DFT results

In8As7Sb (R3), Si substituting for As (site 3 of 3), 1 in 14 | DFT (r2SCAN) | length of lattice vector a: 10.70 Å | length of lattice vector c: 12.90 Å | avg. dopant–NN distance (4 neighbors): 2.650 Å | relative change in mean atomic volume: -0.637 %
Y4AsTe3 (Cmmm), P(As), 1 in 4 | DFT (r2SCAN) | length of lattice vector a: 8.701 Å | unit-cell parameter b: 12.19 Å | length of lattice vector c: 4.254 Å | avg. dopant–NN distance (6 neighbors): 2.768 Å | relative change in mean atomic volume: -0.381 %
kesterite-type Cu2ZnGeS4, Sc(Cu) (site 1 of 2), 1 in 8 | DFT (r2SCAN) | length of lattice vector a: 5.373 Å | length of lattice vector c: 10.70 Å | avg. dopant–NN distance (4 neighbors): 2.450 Å | relative change in mean atomic volume: 4.159 %
yttrium gallium germanide (YGaGe) (P3m1) | DFT (r2SCAN) | length of lattice vector a: 4.103 Å | length of lattice vector c: 4.326 Å
intermetallic KPbBi (P6_3mc) | DFT (r2SCAN) | length of lattice vector a: 4.687 Å | length of lattice vector c: 12.65 Å | ρ_calc: 6.281 g/cm³ | mean nearest-neighbour (NN) spacing: 3.244 Å | minimum atomic pair distance r_min: 3.086 Å
B20 PdAl, Hf(Pd), 1 in 16 | DFT (r2SCAN) | length of lattice vector a: 4.907 Å | avg. dopant–NN distance (13 neighbors): 2.871 Å | relative change in mean atomic volume: 2.619 %
intermetallic Sr2Au4ZnAl3 (C222), Ag(Au) (site 1 of 3), 1 in 12 | DFT (r2SCAN) | length of lattice vector a: 6.440 Å | unit-cell parameter b: 6.455 Å | length of lattice vector c: 10.27 Å | avg. dopant–NN distance (4 neighbors): 2.675 Å | relative change in mean atomic volume: 0.152 %
Cu2GeTe3 (Imm2) | DFT (r2SCAN) | length of lattice vector a: 4.290 Å | unit-cell parameter b: 12.65 Å | length of lattice vector c: 5.929 Å [experimental value: a = 4.212 Å (X-ray powder diffraction, on the paper's own axes)]
calcium gallium germanide (Ca5GaGe2) (I4/mcm) | DFT (r2SCAN) | length of lattice vector a: 7.756 Å | length of lattice vector c: 14.95 Å
Sn2Si5CGe6 (P1) | DFT (r2SCAN) | length of lattice vector a: 5.550 Å | unit-cell parameter b: 6.730 Å | length of lattice vector c: 8.775 Å
intermetallic Sc3Rh2 (P-3m1) | DFT (r2SCAN) | length of lattice vector a: 4.485 Å | length of lattice vector c: 5.616 Å | ρ_calc: 5.782 g/cm³ | mean nearest-neighbour (NN) spacing: 2.756 Å | minimum atomic pair distance r_min: 2.746 Å
KYGeS4 (P2_1) | DFT (r2SCAN) | length of lattice vector a: 6.511 Å | unit-cell parameter b: 6.688 Å | length of lattice vector c: 8.625 Å [experimental value: a = 6.428, b = 6.641, c = 8.612 Å (single crystal, 293 K, single-crystal X-ray diffraction, on the paper's own axes)]
barium calcium iron selenide (Ba2CaFeSe6) (C2/m) | DFT (PBEsol) | length of lattice vector a: 9.481 Å | unit-cell parameter b: 12.10 Å | length of lattice vector c: 6.702 Å | ρ_calc: 5.157 g/cm³ | mean nearest-neighbour (NN) spacing: 2.737 Å | average distance from Fe to its 6 nearest neighbors: 2.614 Å
BiSeI (P2_1/m) | r2SCAN+D3(BJ) | length of lattice vector a: 6.813 Å | unit-cell parameter b: 4.224 Å | length of lattice vector c: 7.525 Å
rocksalt ZnO (Fm-3m) | DFT (r2SCAN) | length of lattice vector a: 4.278 Å [experimental value: a = 4.28 Å (powder, energy-dispersive synchrotron X-ray diffraction)]
scandium cobalt silicide (Sc2CoSi2) (C2/m), Bi(Si) (next to 1 Co, 7 Sc and 1 Si), 8.33% Bi | DFT (r2SCAN) | length of lattice vector a: 9.917 Å | unit-cell parameter b: 3.965 Å | length of lattice vector c: 9.549 Å | avg. dopant–NN distance (9 neighbors): 2.879 Å | relative change in mean atomic volume: 2.726 %
ZrSnS3Se (C2/m) | DFT (r2SCAN) | length of lattice vector a: 12.90 Å | unit-cell parameter b: 7.504 Å | length of lattice vector c: 7.385 Å
barium gold indium germanide (BaAuIn2Ge) (I4mm), Cd(In), 1 in 10 | DFT (r2SCAN) | length of lattice vector a: 4.685 Å | length of lattice vector c: 11.79 Å | avg. dopant–NN distance (4 neighbors): 2.890 Å | relative change in mean atomic volume: -0.398 %
CdHg3STe3 (Amm2) | DFT (r2SCAN) | length of lattice vector a: 4.525 Å | unit-cell parameter b: 9.069 Å | length of lattice vector c: 12.82 Å
TaNbN2 (P-3m1) | DFT (r2SCAN) | length of lattice vector a: 2.917 Å | length of lattice vector c: 17.62 Å
Ba2Zn7In (C222), Sr substituting for Ba, 1 in 6 | DFT (r2SCAN) | length of lattice vector a: 6.337 Å | unit-cell parameter b: 6.380 Å | length of lattice vector c: 11.12 Å | avg. dopant–NN distance (17 neighbors): 3.506 Å | relative change in mean atomic volume: -1.342 %
intermetallic TaPd6Zn (P4/mmm) | DFT (r2SCAN) | length of lattice vector a: 3.923 Å | length of lattice vector c: 7.734 Å
Hf5TaC4N2 (P-3m1), Na(Hf) (site 3 of 3), 1 in 15 | DFT (r2SCAN) | length of lattice vector a: 3.234 Å | length of lattice vector c: 15.89 Å | avg. dopant–NN distance (6 neighbors): 2.387 Å | relative change in mean atomic volume: 0.212 %
intermetallic Ta5Rh (P4/mmm), Mn(Ta) (site 2 of 3), 1 in 20 | DFT (r2SCAN) | length of lattice vector a: 3.245 Å | length of lattice vector c: 9.750 Å | avg. dopant–NN distance (14 neighbors): 2.973 Å | relative change in mean atomic volume: -0.743 %
intermetallic Ti2Mo3 (R-3m) | DFT (r2SCAN) | length of lattice vector a: 4.429 Å | length of lattice vector c: 13.88 Å | ρ_calc: 8.103 g/cm³ | mean nearest-neighbour (NN) spacing: 2.675 Å | minimum atomic pair distance r_min: 2.656 Å
BaEu2NiO5 (Immm), La substituting for Ba, 1 in 4 | DFT (PBEsol) | length of lattice vector a: 3.726 Å | unit-cell parameter b: 5.780 Å | length of lattice vector c: 11.35 Å | avg. dopant–NN distance (10 neighbors): 2.770 Å | relative change in mean atomic volume: -0.291 %
lanthanum ruthenium nickel silicide (La2RuNi3Si4) (P-4m2), Cu(Ni) (4-fold site), 16.7% Cu | DFT (r2SCAN) | length of lattice vector a: 4.082 Å | length of lattice vector c: 9.888 Å | avg. dopant–NN distance (4 neighbors): 2.449 Å | relative change in mean atomic volume: 0.561 %
intermetallic La2RuCo3 (P6_3/mmc), Ag(Ru), 1 in 6 | DFT (r2SCAN) | length of lattice vector a: 5.172 Å | length of lattice vector c: 8.608 Å | avg. dopant–NN distance (6 neighbors): 2.703 Å | relative change in mean atomic volume: 0.575 %
OsSbTe (P21/c) | DFT (r2SCAN) | length of lattice vector a: 6.664 Å | unit-cell parameter b: 6.566 Å | length of lattice vector c: 6.730 Å
barium silicide (Ba2Si) (Pnma) | DFT (r2SCAN) | length of lattice vector a: 8.465 Å | unit-cell parameter b: 5.412 Å | length of lattice vector c: 10.12 Å | ρ_calc: 4.338 g/cm³ | mean nearest-neighbour (NN) spacing: 3.337 Å | minimum atomic pair distance r_min: 3.323 Å [experimental value: a = 8.43, b = 5.4, c = 9.88 Å (diffraction, on the paper's own axes)]
ordered Si0.5Ge0.5 (Pmmn), Bi(Si), 1 in 16 | DFT (r2SCAN) | length of lattice vector a: 3.967 Å | unit-cell parameter b: 6.503 Å | length of lattice vector c: 6.811 Å | avg. dopant–NN distance (4 neighbors): 2.684 Å | relative change in mean atomic volume: 2.791 %
eta-carbide-type Ti3Cu3O, Ag(Ti), 1 in 12 | DFT (r2SCAN) | length of lattice vector a: 11.20 Å | avg. dopant–NN distance (2 neighbors): 2.487 Å | relative change in mean atomic volume: 1.053 %